First-principles data

## Al2SiO4(OH)2 [Pnma]
optB86b-vdW results
volume per atom: 8.2 A^3/atom

## orthorhombic YCu2 [Imma, No. 74]
r²SCAN results
volume per atom: 17.7 A^3/atom
measured: volume 18.07 Å³/atom (diffraction)

## tetragonal Nd10OSe14 [I41/acd, No. 142]
revPBE+D3 results
volume per atom: 24.7 A^3/atom
measured: volume 25.10 Å³/atom (293 K, diffraction)

## zircon GdVO4
PBE+U results
volume per atom: 14.1 A^3/atom
measured: volume 13.86 Å³/atom (293 K, diffraction)

## cubic DyNiSb [F-43m, No. 216]
vdW-DF3-opt2 results
volume per atom: 20.8 A^3/atom
measured: volume 20.92 Å³/atom (diffraction)

## olivine-type Cd2GeO4 [Pnma, No. 62]
r²SCANh results
volume per atom: 13.6 A^3/atom
measured: volume 13.54 Å³/atom (diffraction)

## orthorhombic Cr7C3
optB86b-vdW results
volume per atom: 9.2 A^3/atom
measured: volume 9.63 Å³/atom (diffraction)

## 1T-TiTe2
RPBE results
remark: it relaxed far from the starting structure
volume per atom: 38.5 A^3/atom
measured: volume 26.76 Å³/atom (diffraction)